Calculated properties

rSCAN predicts that L12 Co3Pd has an average DOS within approximately ±0.4 eV of the Fermi level of 0.816 states/eV per atom, a spin polarisation in the vicinity of the Fermi level of -69.64 %, a largest atomic spin magnetic moment of 2.003 μB and an enthalpy of mixing ΔH_mix with respect to pure Fm-3m palladium and Fm-3m cobalt of 42.89 meV/atom.
HSE06@PBE predicts that rhombohedral SrHfCO in R3m has a calculated lowest direct band-gap energy E_dir of 1.869 eV.
RPBE gives cuprite (Cu2O) a calculated largest energy gap near the Fermi level of 0.607 eV and a calculated electronic gap between occupied and empty levels of 0.607 eV. Measurements on it find a band gap of 2.2 eV (direct).
PBEsol predicts that the (110) surface of B2 CoAl in Pm-3m (8.0 Å film) has a mean nearest-neighbour (NN) spacing of 2.413 Å, a z_max − z_min of the slab's atomic positions of 6.187 Å and a closest atom–atom distance of 2.382 Å.
HSE06@PBE gives a neutral P_As center (site 2 of 2) in monoclinic ordered GaP0.2As0.8 in Cm (simulation box of 30 atoms) a calculated largest energy gap near the Fermi level of 1.544 eV and a calculated electronic gap between occupied and empty levels of 1.544 eV. As measured, GaP0.2As0.8 (alloy, F-43m) has a band gap of 1.67 eV (polycrystal, 1e+17 carriers per cm³, 300 K, direct, electroreflectance).
PBEsol gives hexagonal GeHfO4 in P63mc a calculated largest energy gap near the Fermi level of 4.618 eV and a calculated electronic gap between occupied and empty levels of 4.618 eV.
PET-OMat-S+D3(BJ) (machine-learned potential) predicts that monoclinic ordered Sn0.5Ge0.5Sb2Te4 in Cm (remark: without LO-TO splitting) has a maximum zone-center phonon frequency (no LO-TO splitting) of 172 1/cm.
rev-vdW-DF2 gives a neutral Cr vacancy (site 2 of 2) in CrCl3 in P3212 (24-atom cell, Cl-rich) a defect formation enthalpy ΔH_f of 0.65 eV.
PBEsol predicts that a (100) slab of orthorhombic Co-Ag-Cu compound CoAg2Cu in Ama2 (4.3 Å thick layer) has a magnetic moment per atom of 0.39 Bohr magnetons per atom.
PBEsol predicts that an Ag_Li center in orthorhombic LiSiNO in Pca21 (1 out of 8) has a calculated largest energy gap near the Fermi level of 3.465 eV and a calculated electronic gap between occupied and empty levels of 3.465 eV.
PBEsol gives the (100) surface of ThCo2Si2 in I4/mmm (4.0 Å film) a work function φ of 4.19 eV.
PBEsol gives a (100) slab of orthorhombic tungsten iron cobalt phosphide WFeCo2P2 in Pmn21 (7.2 Å thick layer) a magnetic moment per atom of 0.26 Bohr magnetons per atom.
r2SCAN predicts that a neutral H_i center in rhombohedral zirconium tungsten carbide Zr4WC5 in R-3m (simulation box of 30 atoms) has an average DOS within approximately ±0.4 eV of the Fermi level of 0.164 states/eV per atom.
PBEsol predicts that a (100) slab of monoclinic Ni-Cu compound NiCu in C2/m (4.0 Å thick layer) has a mean nearest-neighbour (NN) spacing of 2.421 Å, a z_max − z_min of the slab's atomic positions of 2.083 Å and a closest atom–atom distance of 2.366 Å.
r2SCAN predicts that TaW5N6 in P3m1 has a length of lattice vector a of 2.943 Å and a lattice parameter c of 19.14 Å.
HSE06@PBE predicts that BSbO4 in I-4 has a calculated lowest direct band-gap energy E_dir of 4.891 eV.
PBE gives a (111) slab of CaF2-type NiSi2 (6.2 Å thick layer) an average DOS within approximately ±0.2 eV of the Fermi level of 0.420 states/eV per atom.
SCC-DFTB+LJ (tight binding) predicts that N substituting for C in a sheet of C (under +1.5% of biaxial strain in its plane, 5.56% N) (remark: doubtful: the moment doesn't fit the electron count, so bands are partly filled on this k-mesh) has a total magnetic moment per cell of 0.537 μB and a largest atomic spin magnetic moment of 0.084 μB.
PBE+SOC predicts that a two-dimensional (2D) nanosheet of rhombohedral GeBi2Te4 in R-3m (2L) (remark: doubtful: the gap is so narrow that the bands may be crossed or inverted) has a calculated E_gap of 0.04 eV. In experiments on bulk GeBi2Te4 (R-3m), the band gap is 0.2 eV.
r2SCAN+rVV10 predicts that rhombohedral chromium iron oxide CrFeO3 in R-3 has a largest atomic spin magnetic moment of 3.766 μB.
PBE gives CdHg2S3 in P3m1 a volume of 26.7 A^3/atom.
PET-MAD-S 1.6 (machine-learned potential) predicts that tetragonal ordered Al0.5Ga0.5P in P-4m2 has a highest Γ-point phonon frequency of the simulation cell of 429.6 1/cm and an excess enthalpy over a mechanical mixture of F-43m AlP and F-43m GaP of 1.308 meV/atom.
HSE06 gives rhombohedral ordered In0.5Al1.5O3 in R3 a calculated E_gap of 5.46 eV.
PBEsol predicts that a (010) slab of orthorhombic ordered W0.6Mo0.4 in Fmmm (4.5 Å thick layer) (remark: doubtful: it includes the strain energy of another functional's geometry) has a surface energy γ of 3.38 J/m^2.
PBE gives BaMn2P2 in I4/mmm a volume of 18.5 A^3/atom. As measured, BaMn2P2 (I4/mmm) has a volume of 21.29 Å³/atom (diffraction).
PBEsol gives a neutral V_Ni center in cubic Zr-Ni-Zn compound ZrNi4Zn in F-43m (simulation box of 24 atoms) an average DOS within approximately ±0.4 eV of the Fermi level of 0.698 states/eV per atom.
PBE predicts that fcc Ru has an average DOS within approximately ±0.4 eV of the Fermi level of 1.127 states/eV per atom, a G_H of 183.8 GPa, a VRH Young's modulus of 459.8 GPa, an elastic stiffness constant C11 of 467.0 GPa, an elastic stiffness constant C12 of 228.2 GPa and an elastic stiffness constant C44 of 245.3 GPa. When Ru (P63/mmc) is measured, the shear modulus is 190.9 GPa (single crystal, 295 K) and the Young's modulus is 431.49 GPa (polycrystal, 298 K).
AM05 predicts that Fe4Ni in C2/m (remark: doubtful: it includes the strain energy of another functional's geometry) has an enthalpy of formation of 0.04 eV atom⁻¹.
PBEsol gives the (11-20) surface of AgHF2 in R-3m (9.3 Å film) an electron affinity χ of 4.10 eV.
LDA gives an O_H center in fluorite-type ScH2 (6.25% O doping) an average DOS within approximately ±0.4 eV of the Fermi level of 0.254 states/eV per atom.
r2SCAN gives a (010) slab of orthorhombic ordered NiGe0.5Si0.5 in Pmc21 (11.2 Å thick layer) (remark: doubtful: it includes the strain energy of another functional's geometry) a surface energy γ of 2.15 J/m^2.
r2SCAN+rVV10 gives a two-dimensional (2D) nanosheet of AgI-IV (3L) an ionization potential of 5.75 eV.